Compound; Space group; Case; Method; Remark; Volume [Å³/atom]; measured
C2 Ge1 Si1; R3m, #160; -; optB88-vdW; -; 11.4; -
As2 Ba3 Ca1 O1; P4/mmm, #123; -; MACE-MPA-0 (machine-learned potential); -; 36.8; -
GaAl; C2/m; +2% biaxial strain in the (001) plane; MACE-MPA-0 (machine-learned potential); -; 17.5; -
TaW2MoS8 (tantalum tungsten molybdenum sulfide); Pmm2, #25; -; GFN1-xTB (tight binding); -; 17.0; -
Co1 Se1 Te1 Y1; P3m1, #156; -; LDA; -; 19.6; -
C5 Si4 Sn1; P3m1, #156; +1% equibiaxial strain in (11-20); MACE-MPA-0+D3(BJ) (machine-learned potential); -; 11.6; -
Ge5 N8 Si1; Pm, #6; +0.8% equibiaxial strain in (001); PBE; -; 12.6; -
O1 S1 Sn1; P4/nmm, #129; -; PBE+D3(BJ); -; 15.6; -
ilmenite-type zinc metasilicate; R-3, #148; -; MACE-MPA-0 (machine-learned potential); -; 9.3; ZnSiO3 (C2/c): volume = 11.05 Å³/atom (diffraction)
Ge1 O4 Si1; C2, #5; -2.4% equibiaxial strain in (001); PBE; -; 15.5; -
Sr2ZrSnO6 (strontium zirconium tin oxide); I4/m, #87; -0.75% equibiaxial strain in (001); rigid-ion Morse (force field); -; 13.6; -
alpha-AuO2F6; -; -2% [100] uniaxial strain; rev-vdW-DF2; -; 12.9; unstrained AuO2F6 (P-1): volume = 13.06 Å³/atom (diffraction)
Hf5ZrN6 (hafnium zirconium nitride); P2/m, #10; +1% [010] uniaxial strain; PET-MAD-S 1.6 (machine-learned potential); -; 11.8; -
rock-salt lutetium bismuthide; -; -; MACE-MPA-0 (machine-learned potential); -; 29.9; -
TaWMo2C4 (tantalum tungsten molybdenum carbide); P-6m2, #187; -1.5% [1-100] uniaxial strain; PBEsol; -; 12.0; -
BaPbTi2O6 (barium lead titanium oxide); I4mm, #107; +2% equibiaxial strain in (110); PBEsol; doubtful: it relaxed to a cell whose proportions differ from the given one's by over 8%; 13.1; -
Al4 As3 P1; P3m1, #156; -; SevenNet-l3i5+D3(BJ) (machine-learned potential); -; 22.0; -
TaNb4P5 (tantalum niobium phosphide); P-6m2, #187; -; PET-OMat-S (machine-learned potential); -; 16.2; -
zinc-blende cobalt mononitride; -; -2.4% [111] uniaxial strain; PET-OMAD-S (machine-learned potential); -; 9.2; -
SnGeSe2; Cm; -; revPBE; -; 28.1; -
Ba2FeMoO6; I4/mmm; -; SevenNet-0 (machine-learned potential); -; 14.1; Ba2FeMoO6 (Fm-3m): volume = 13.13 Å³/atom (diffraction)
CaMnS2 (calcium manganese sulfide); R3m, #160; -; PBEsol; not the ground state; 25.2; -
SiO2; P6222; -1% biaxial strain in the (0001) plane; PET-OMat-S (machine-learned potential); -; 13.9; unstrained SiO2 (P6222): volume = 13.23 Å³/atom (diffraction)
cubic germanium monosulfide; Fm-3m, #225; -; r2SCAN+rVV10; -; 19.3; GeS (Pnma): volume = 20.54 Å³/atom (diffraction)